Computed values

crystal	symmetry	case	functional	remark	result	lab value
3R-tungsten(IV) sulfide	-	+3.6% uniaxial deformation along [11-20], cell otherwise fixed	LDA	-	theoretical minimum direct band gap 1.714 eV	unstrained WS2 (3R, R3m): smallest direct gap = 2.06 eV (77 K, A exciton transition energy, exciton binding not added)
AgMg5	R32, rhombohedral	with the lattice vectors of Mg5In	HSE06	-	theoretical band-gap energy 0.0 eV	-
IrTiGe	P-6m2, hexagonal	-	TPSS	-	average volume per atom 15 Å3/atom	-
In3ScS6	R3, rhombohedral	-	SevenNet-l3i5 (machine-learned potential)	-	minimum optical phonon frequency ω_min at the Γ point (imaginary modes negative) 54.09 cm⁻¹	-
Cd5MgS6	Cm, monoclinic	-	HSE06	-	average volume per atom 25 Å3/atom	-
LiNbO3-type magnesium titanium trioxide	-	-1.5% uniaxial deformation along [0001], cell otherwise fixed	HLE17	-	theoretical band-gap energy 3.4 eV	unstrained MgTiO3 (R-3): band gap = 3.7 eV (298 K)
ordered Cd0.75Hg0.25Se	R3m, rhombohedral	-	r²SCAN	-	theoretical minimum direct band gap 0.421 eV	-
Ga2PSb	R3m	-	vdW-DF-cx	-	average volume per atom 24 Å3/atom	-
Sn2RbCsF6	Amm2, orthorhombic	-	HSE06	doubtful	harmonic mean of the directional hole effective masses 0.906 mₑ	-
In2MnV	F-43m, cubic	-	GGA-PBEsol	doubtful	density of states within about 0.2 eV of the Fermi energy 0.693 states/eV per atom; average band velocity magnitude at EF 2.883 10⁵ m/s; spin polarisation near the Fermi level -54.71 %; maximum local spin moment 3.109 μB	-
chalcopyrite-type zinc tin diphosphide	-	1 GPa	GGA-PBEsol	-	average volume per atom 22 Å3/atom	-
Sr3GeO	Imma, orthorhombic	-	OFR2	-	CBM effective mass 0.14 mₑ	-
Zn2GeSiSb4	I-4, tetragonal	-	GGA-PBEsol	-	minimum optical phonon frequency ω_min at the Γ point (imaginary modes negative) 49.87 cm⁻¹; lattice thermal conductivity at room temperature, averaged over x, y and z 14.39 W/mK; phonon thermal conductivity perpendicular to the c-axis at room temperature 14.52 W/mK; κL along the c axis at room temperature 14.12 W/mK; isotropic average of the lattice thermal conductivity tensor at room temperature in the absence of isotopic disorder 14.72 W/mK	-
In2HgCu2Se5	Cm, monoclinic	-	HSE06	-	enthalpy of formation -0.5 eV per atom	-
YInCu	I4mm	-	HSE12s	-	theoretical band-gap energy 0.0 eV	-
Al2GaBN4	I-4, tetragonal	2 GPa	r2SCAN+D3(BJ)	-	theoretical minimum direct band gap 3.688 eV	-
GeSi2C3	P3m1	-	r²SCAN	without LO-TO splitting	top zone-centre optical mode 924 cm⁻¹	-
SrLaNaSSe2	Cmcm	-	r2SCAN+SOC	doubtful: it includes the strain energy of another functional's geometry	enthalpy of formation -2.0 eV per atom	-
ordered Rb0.6Na0.4I	Immm, orthorhombic	-	AM05	-	enthalpy of formation -1.6 eV per atom	-
ordered Mg0.5Cd0.5S	P-4m2, tetragonal	biaxial ε∥ = -1.2%, (001) plane	TPSS	-	total energy per atom referenced to zero strain 1.061 meV per atom; mean in-plane stress σ∥ (positive = tensile) -0.585 GPa	-
AgInCl3Br	P1	-	GGA-PBEsol	-	B0 4 GPa	-
L12 Pt3Mn	Pm-3m, cubic	biaxial ε∥ = +1.6%, (110) plane	HLE17	-	density of states within about 0.2 eV of the Fermi energy 0.869 states/eV per atom; average band velocity magnitude at EF 4.033 10⁵ m/s; spin polarisation near the Fermi level -12.99 %; maximum local spin moment 4.334 μB	unstrained Pt3Mn (Cu3Au type, Pm-3m): ordered moment = 3.6 μB (for Mn, 77 K, atomically ordered)
digallium trisulfide	Imm2, orthorhombic	biaxial ε∥ = +0.5%, (001) plane	SCAN+rVV10	-	average volume per atom 21 Å3/atom	unstrained Ga2S3 (Cc): volume = 21.34 Å³/atom (294 K, diffraction)
FeNdSi3	Fmm2, orthorhombic	-	GGA-PBEsol	doubtful	density of states within about 0.4 eV of the Fermi energy 1.482 states/eV per atom; spin polarisation near the Fermi level 69.28 %; maximum local spin moment 3.052 μB	-